Simulation summary

compound  space group  functional  remark  result  measured
Fe3Ga2(PO4)4  P-1  r2SCAN+U  the magnetic order is undecided  maximum atomic magnetic moment μ_max 3.40 Bohr magnetons; μ_0M_s 0.16 T; min(E_non-FM) − EFM -3 meV per magnetic atom  -
Mo2Si4O7(PO4)4  P-1  r2SCAN+U  -  maximum atomic magnetic moment μ_max 0.44 Bohr magnetons; μ_0M_s 0.00 T; min(E_non-FM) − EFM -2 meV per magnetic atom  -
FeGa2Al6 intermetallic  P-62m  r2SCAN  -  maximum atomic magnetic moment μ_max 0.93 Bohr magnetons; μ_0M_s 0.00 T; absolute value of the spin polarization at EF 0.00 %; min(E_non-FM) − EFM -18 meV per magnetic atom  -
scandium vanadium oxide (ScV2O6)  Cm  r2SCAN+U  -  maximum atomic magnetic moment μ_max 0.70 Bohr magnetons; μ_0M_s 0.00 T; min(E_non-FM) − EFM -19 meV per magnetic atom  -
copper magnesium vanadium oxide (CuMg2V2O8)  P2_1/c  r2SCAN+U  the magnetic order is undecided  maximum atomic magnetic moment μ_max 0.67 Bohr magnetons; μ_0M_s 0.08 T; min(E_non-FM) − EFM 0.0 meV per magnetic atom  -
Li3Ba3Ag2 intermetallic  Cmcm  r2SCAN+rVV10  the magnetic order is undecided  maximum atomic magnetic moment μ_max 0.03 Bohr magnetons; μ_0M_s 0.02 T; absolute value of the spin polarization at EF 9 %  -
LiV(PO4)F  P-1  r2SCAN+U  the magnetic order is undecided  maximum atomic magnetic moment μ_max 1.56 Bohr magnetons; μ_0M_s 0.27 T; min(E_non-FM) − EFM 0.0 meV per magnetic atom  -
VS2Br2  P-1  r2SCAN+rVV10  -  maximum atomic magnetic moment μ_max 1.07 Bohr magnetons; μ_0M_s 0.00 T; min(E_non-FM) − EFM -63 meV per magnetic atom  -
Gd2HgO4  C2/m  r2SCAN  the magnetic order is undecided  maximum atomic magnetic moment μ_max 6.85 Bohr magnetons; μ_0M_s 0.00 T; min(E_non-FM) − EFM -3 meV per magnetic atom  -
gallium vanadium oxide (Ga2VO4)  Imma  r2SCAN+U+rVV10  -  maximum atomic magnetic moment μ_max 2.14 Bohr magnetons; μ_0M_s 0.00 T; absolute value of the spin polarization at EF 0.00 %; min(E_non-FM) − EFM -123 meV per magnetic atom  -
indium chromium sulfide (InCr4S8)  F-43m  r2SCAN  -  maximum atomic magnetic moment μ_max 2.68 Bohr magnetons; μ_0M_s 0.50 T; absolute value of the spin polarization at EF 100 %; min(E_non-FM) − EFM 18 meV per magnetic atom  -
Np2C3 (neptunium sesquicarbide)  I-43d  r2SCAN  -  maximum atomic magnetic moment μ_max 3.00 Bohr magnetons; μ_0M_s 0.00 T; absolute value of the spin polarization at EF 0.00 %; min(E_non-FM) − EFM -16 meV per magnetic atom  saturation moment per atom 0.32 μB (Pu2C3 type)
sodium manganese oxide (Na4Mn5O12)  C2  r2SCAN  the magnetic order is undecided  maximum atomic magnetic moment μ_max 2.53 Bohr magnetons; μ_0M_s 0.15 T; min(E_non-FM) − EFM -13 meV per magnetic atom  -
Sc5Si2Te2  Cmcm  r2SCAN  -  maximum atomic magnetic moment μ_max 0.34 Bohr magnetons; μ_0M_s 0.00 T; absolute value of the spin polarization at EF 0.00 %; min(E_non-FM) − EFM -10 meV per magnetic atom  -
Ti3PdC2  P63/mmc  r2SCAN  the magnetic order is undecided  maximum atomic magnetic moment μ_max 0.08 Bohr magnetons; μ_0M_s 0.06 T; absolute value of the spin polarization at EF 17 %; min(E_non-FM) − EFM 2 meV per magnetic atom  -
UOsGa3  Pm-3m  r2SCAN  -  maximum atomic magnetic moment μ_max 2.13 Bohr magnetons; μ_0M_s 0.08 T; absolute value of the spin polarization at EF 7 %; min(E_non-FM) − EFM -65 meV per magnetic atom  -
La2Fe2Te5  Cmc21  r2SCAN  -  maximum atomic magnetic moment μ_max 3.34 Bohr magnetons; μ_0M_s 0.00 T; min(E_non-FM) − EFM -43 meV per magnetic atom  -
terbium cobalt boride (TbCo4B)  P6/mmm  r2SCAN  4f moments left out; the magnetic order is undecided  maximum atomic magnetic moment μ_max 1.91 Bohr magnetons; μ_0M_s 0.70 T; absolute value of the spin polarization at EF 28 %  ordered moment 7 μB (for Tb, neutron scattering), saturation moment per atom 0.862 μB (CeCo4B type, 4.2 K)
Sr2Ni intermetallic  C2/m  r2SCAN+rVV10  the magnetic order is undecided  maximum atomic magnetic moment μ_max 0.37 Bohr magnetons; μ_0M_s 0.00 T; absolute value of the spin polarization at EF 0.00 %; min(E_non-FM) − EFM -1 meV per magnetic atom  -
Gd4AsSe3  R-3m  r2SCAN  -  maximum atomic magnetic moment μ_max 7.05 Bohr magnetons; μ_0M_s 0.00 T; absolute value of the spin polarization at EF 0.00 %; min(E_non-FM) − EFM -40 meV per magnetic atom  -
CuTi2O10P2  P2_1/c  r2SCAN+U  the magnetic order is undecided  maximum atomic magnetic moment μ_max 0.74 Bohr magnetons; μ_0M_s 0.07 T; min(E_non-FM) − EFM 0.0 meV per magnetic atom  -
sodium manganese chloride (NaMn2Cl6)  C2/m  r2SCAN  -  maximum atomic magnetic moment μ_max 4.03 Bohr magnetons; μ_0M_s 0.00 T; min(E_non-FM) − EFM -1 meV per magnetic atom  -
zinc manganese titanium oxide (ZnMnTi2O6)  R3  r2SCAN+U  -  maximum atomic magnetic moment μ_max 4.15 Bohr magnetons; μ_0M_s 0.00 T; min(E_non-FM) − EFM -2 meV per magnetic atom  -
FeZn2 intermetallic  Cmcm  r2SCAN  -  maximum atomic magnetic moment μ_max 2.73 Bohr magnetons; μ_0M_s 0.76 T; absolute value of the spin polarization at EF 10 %; min(E_non-FM) − EFM 13 meV per magnetic atom  -